Calculated properties

Compound & Symmetry & Case & experiment & Method & Remark & Result \\
\hline
Sr2HfTiO6 & P4/mmm & -1% uniaxial strain along [100] & - & SevenNet-0 (machine-learned potential) & - & E(ε) − E(0) 1.002 meV atom⁻¹; σ_uniaxial (tensile > 0) -2.424 GPa \\
InAl3P2As2 & Fmm2 & - & - & GFN1-xTB (tight binding) & - & volume per atom 22.5 Å³/atom \\
Sc2InGaAl2N6 & P1 & - & - & HSE06 hybrid DFT & - & computed electronic band gap 3.31 eV \\
CoNiSi2As2 & R3m & - & - & GGA-PBE & - & E_f -0.16 eV/atom \\
Sr2HfZrO6 & P4/mbm & - & - & GGA-PBE & - & CBM effective mass 0.67 m_e \\
zinc-blende InP & F-43m & - & highest zone-centre phonon 306.9 cm⁻¹ (zinc blende (B3), confocal micro-Raman) & GGA-PBE & without LO-TO splitting & top zone-centre optical mode 284 cm⁻¹ \\
Al4P3Sb & Cm & +2.4% shear strain between [010] and [001] & - & CHGNet 0.3.0 (machine-learned potential) & - & E(ε) − E(0) 0.562 meV atom⁻¹; σ_shear 0.339 GPa \\
C & P43212 & - & C (fcc): density 3.515 g/cm³ & GGA-PBEsol & - & crystal density 3.591 g/cm^3; average nearest-neighbour interatomic distance 1.566 Å; lattice parameter a 3.785 Å; c lattice constant 4.652 Å; shortest C nearest-neighbor distance 1.566 Å \\
CdCl2 & - & ultrathin sheet & - & PBE+D3(BJ) & - & conduction band minimum below the vacuum level 4.04 eV \\
Mg6ZnO7 & R-3m & +2.4% biaxial strain in the (0001) plane & - & GGA-PBE & - & ε_zz (z normal to the (0001) plane) -0.965 % \\
Ca3LaGe8 & P-4m2 & +1% biaxial strain in the (100) plane, other dimensions held & - & PW91 & - & density of electronic states g(E) within roughly 0.4 eV on either side of the Fermi level 0.321 states/eV per atom \\
Sc4In3N7 & C2/m & - & - & PET-OMat-S (machine-learned potential) & without LO-TO splitting & top zone-centre optical mode 586 cm⁻¹ \\
In6AlBN8 & P-42m & - & - & MACE-MPA-0 (machine-learned potential) & - & elastic constant C44 81.78 GPa \\
spinel Si3N4 & - & at 20 GPa & Si3N4 (γ, Fd-3m) at ambient pressure: density 3.93 g/cm³ (powder, X-ray density, X-ray diffraction) & GGA-PBE & - & crystal density 4.192 g/cm^3; average nearest-neighbour interatomic distance 1.778 Å; shortest Si nearest-neighbor distance 1.747 Å \\
B2 ScAl & Pm-3m & -1.5% biaxial strain in the (001) plane & - & GGA-PBEsol & without LO-TO splitting & top zone-centre optical mode 294 cm⁻¹ \\
La3ScGe3 & P-6m2 & - & - & SevenNet-l3i5 (machine-learned potential) & - & E_f -0.77 eV/atom \\
Mn2PI & P3m1 & - & - & DFT-LDA & doubtful: it includes the strain energy of another functional's geometry & E_f 0.20 eV/atom \\
As4SeS & Pc & at 3 GPa & - & r2SCAN+D3(BJ) & - & largest S–ligand distance in the first coordination shell 2.179 Å; ΔV/V -8.716 % \\
4H-Ge & - & -2% biaxial strain in the (0001) plane & - & PET-OMAD-S (machine-learned potential) & - & E(ε) − E(0) 8.849 meV atom⁻¹; mean biaxial stress (tension positive) -3.186 GPa \\
Cd5HgSe5Te & P3m1 & - & - & LAK & - & hole effective mass m_h* harmonically averaged over directions 0.270 m_e \\
Li2MgSn & Fm-3m & on the lattice of Li2MgPb & - & GGA-PBE & - & density of electronic states g(E) within roughly 0.2 eV on either side of the Fermi level 0.261 states/eV per atom; Fermi-surface average of v_F 7.826 10⁵ m/s \\
AgCu4Al5 & C2/m & +2.4% uniaxial strain along [010] & - & GGA-PBE & - & volume per atom 15.0 Å³/atom \\
InAlN2 & P-4m2 & - & - & revTPSS & - & CBM effective mass 0.14 m_e \\
NbWMo2S8 & P3m1 & +2% biaxial strain in the (0001) plane & - & GFN1-xTB (tight binding) & - & density of electronic states g(E) within roughly 0.4 eV on either side of the Fermi level 0.246 states/eV per atom; E(ε) − E(0) 8.119 meV atom⁻¹; mean biaxial stress (tension positive) 3.565 GPa \\